According to PET-OMat-S (machine-learned potential), Pd2Pt2GeSi3 (Pm) has a K_0 of 149 GPa. According to r2SCAN, LaY4N5 (R-3m) has a K_0 of 160 GPa. According to SevenNet-0 (machine-learned potential), TiCo2Be (Fm-3m) has a K_0 of 172 GPa. According to MACE-MPA-0 (machine-learned potential), ordered InP0.25As0.25Sb0.5 (Cm) has a K_0 of 46 GPa. According to MACE-MPA-0 (machine-learned potential), KLaSn2O6 (P4/mmm) has a K_0 of 147 GPa. At the PBEsol level, TiFeSb (F-43m) shows a K_0 of 136 GPa. According to PBEsol, InAl2As3 (P3m1) has a K_0 of 66 GPa. According to PET-OMat-S (machine-learned potential), TiMoN2 (P3m1) has a K_0 of 214 GPa. At the PBEsol level, rock salt ScAs shows a K_0 of 93 GPa. At the SevenNet-0 (machine-learned potential) level, ZrSnGe2O8 (Cmmm) shows a K_0 of 195 GPa. At the PBEsol level, ZnSc2O4 (Fd-3m) shows a K_0 of 162 GPa. At the GFN1-xTB (tight binding) level, Al3P2As (P-3m1) shows a K_0 of 88 GPa. Experimentally, CsPbCl3 (Pm-3m) has a bulk modulus of 20.5 GPa (cubic perovskite, single crystal, 323 K, adiabatic, Hill average from single-crystal elastic constants, ultrasonic pulse). According to RPBE, cubic CsPbCl3 (Pm-3m) has a K_0 of 18 GPa. According to MACE-MPA-0 (machine-learned potential), CoNi3SiPb3 (Pm) (remark: doubtful: it relaxed to a cell whose proportions differ from the given one's by over 8%) has a K_0 of 76 GPa. When CuBr (F-43m) is measured, the bulk modulus is 36.6 GPa (powder, high-pressure neutron diffraction). According to PBE+U, gamma-CuBr has a K_0 of 36 GPa. As measured, PbTiO3 (P4mm) has a bulk modulus of 81.56 GPa. According to PBEsol, tetragonal PbTiO3 has a K_0 of 81 GPa.